Calculated properties

formula; symmetry; system; theory; remark; result; experimental value
YScN2; P3m1; -; rSCAN; -; mean electron effective mass 0.66 electron masses; -
SnGaSrH; P3m1; +4.5% uniaxial strain along [0001]; PET-OMat-S (machine-learned potential); -; volume 23.1 Å³ per atom; unstrained SnGaSrH (P3m1): volume 22.59 Å³/atom (diffraction)
L21 AlPd2Hf; -; -; PBEsol; -; volume 16.0 Å³ per atom; -
osmium dioxide; P4_2/mnm; -4.5% biaxial strain in the (110) plane; PBEsol; -; "density of states within about 0.2 eV of the Fermi level 0.623 states/eV per atom; Drude plasma energy (mean over directions) 3.863 eV; resistivity times mean free path, ρλ (mean over directions) 10.94 10⁻¹⁶ Ω m²; energy relative to the unstrained cell 120.0 meV/atom; mean in-plane stress, positive in tension -43.63 GPa"; -
Ag2Sc; I4/mmm; -; PBEsol; -; bulk modulus 104 GPa; -
Ir2Sr; Fd-3m; -; optB86b-vdW; -; volume 19.0 Å³ per atom; -
wurtzite boron phosphide; -; +2.4% biaxial strain in the (11-20) plane; SCAN; -; volume 12.1 Å³ per atom; unstrained BP (F-43m): volume 11.68 Å³/atom (diffraction)
Al3PSb2; P3m1; -; PBEsol; -; elastic Debye temperature 326.2 K; -
hexagonal close-packed yttrium; -; -; PW91; -; volume 32.5 Å³ per atom; volume 33.01 Å³/atom (diffraction)
NbZr2CN2; P-3m1; -; LAK; -; theoretical band gap 0.00 eV; -
rhombohedral aluminum carbide; R-3m; -; PBEsol; -; bulk modulus 166 GPa; bulk modulus 233 GPa
L12 Cu3Pd; -; -0.8% biaxial strain in the (001) plane; PBEsol; doubtful; mean Fermi velocity 6.977 10⁵ m/s; -
B2AsSb; P-4m2; +1.2% biaxial strain in the (001) plane; PBE+D4; -; "energy relative to the unstrained cell 3.395 meV/atom; mean in-plane stress, positive in tension 2.879 GPa"; -
AlBP2; P3m1; -; r²SCAN; -; volume 16.0 Å³ per atom; -
sodium chloride; -; -0.75% biaxial strain in the (001) plane; PBEsol; -; "density 2.251 g/cm³; mean distance to the nearest neighbour 2.773 Å; shortest distance from Cl to its first shell of neighbours 2.773 Å; longest distance from Cl to its first shell of neighbours 2.803 Å; strain normal to the (001) plane 0.310 %"; unstrained NaCl (rocksalt, Fm-3m): density 2.2 g/cm³ (298 K)
ordered Ti0.5Zr0.5N; P-6m2; on the lattice of HfZrN2; PBEsol; -; "density of states within about 0.2 eV of the Fermi level 0.315 states/eV per atom; Drude plasma energy (mean over directions) 4.078 eV; Drude plasma energy (in the basal plane) 3.144 eV; Drude plasma energy (along c) 5.489 eV; resistivity times mean free path, ρλ (mean over directions) 15.14 10⁻¹⁶ Ω m²; resistivity times mean free path, ρλ (in the basal plane) 25.38 10⁻¹⁶ Ω m²"; -
BaSr3Cl8; Pm-3m; -; PET-OMAD-S (machine-learned potential); -; bulk modulus 36 GPa; -
zincblende boron nitride; -; -1.5% biaxial strain in the (001) plane; revTPSS; -; "energy relative to the unstrained cell 7.832 meV/atom; mean in-plane stress, positive in tension -13.87 GPa"; -
V3HfCN3; P4mm; -; PBEsol; -; formation energy -1.10 eV per atom; -
SnCuAg2; I-4m2; -; PET-MAD-S 1.6 (machine-learned potential); doubtful: it relaxed to a cell whose proportions differ from the given one's by over 8%; formation energy 0.11 eV per atom; -
Ga2ScYN4; P4mm; -; HSE03; -; theoretical band gap 1.35 eV; -
calcite-type scandium borate; R-3c; -; PET-OMAD-S (machine-learned potential); -; bulk modulus 167 GPa; bulk modulus 166 GPa (synchrotron powder XRD in a diamond anvil cell at room temperature)
PtZrGe; F-43m; -2% uniaxial strain along [110]; SevenNet-l3i5 (machine-learned potential); without LO-TO splitting; highest zone-center phonon frequency 191 cm⁻¹; -
ζ′-SnAu5; -; +2.4% uniaxial strain along [0001], other dimensions held; PBEsol; -; "resistivity times mean free path, ρλ (along c) 20.49 10⁻¹⁶ Ω m²; uniaxial stress, positive in tension 4.335 GPa"; -
MgTe; F-43m; -; PBEsol; -; "shear modulus (Hill average) 11.67 GPa; Young's modulus (Hill average) 31.63 GPa; elastic constant C11 45.70 GPa; elastic constant C12 31.62 GPa; elastic constant C44 16.39 GPa"; -
Ga2PtLi; Fm-3m; -; PET-OMAD-S (machine-learned potential); -; volume 14.1 Å³ per atom; volume 13.87 Å³/atom (diffraction)
B2NP; P-4m2; -; r²SCAN; -; hole mass (harmonic mean over directions) 0.310 m_e; -
zinc selenide; -; +0.75% biaxial strain in the (001) plane; AM05; -; volume 23.3 Å³ per atom; unstrained ZnSe (F-43m): volume 22.55 Å³/atom (diffraction)
rocksalt zirconium nitride; -; -; vdW-DF2; -; "density of states within about 0.2 eV of the Fermi level 0.373 states/eV per atom; mean Fermi velocity 9.362 10⁵ m/s"; -
B3 aluminum phosphide; -; +1% biaxial strain in the (001) plane; PBEsol; -; "density 2.329 g/cm³; mean distance to the nearest neighbour 2.377 Å; shortest distance from P to its first shell of neighbours 2.377 Å; longest distance from P to its first shell of neighbours 2.377 Å; strain normal to the (001) plane -1.051 %"; unstrained AlP (F-43m): density 2.42 g/cm³
TaP; P-6m2; -; PBEsol; -; resistivity times mean free path, ρλ (along c) 38.27 10⁻¹⁶ Ω m²; -
ZrTi2C3; I4/mmm; -; PBEsol; -; "density of states within about 0.2 eV of the Fermi level 0.142 states/eV per atom; Drude plasma energy (mean over directions) 2.834 eV; Drude plasma energy (along c) 2.952 eV; resistivity times mean free path, ρλ (mean over directions) 33.25 10⁻¹⁶ Ω m²; resistivity times mean free path, ρλ (in the basal plane) 34.10 10⁻¹⁶ Ω m²; resistivity times mean free path, ρλ (along c) 31.66 10⁻¹⁶ Ω m²"; -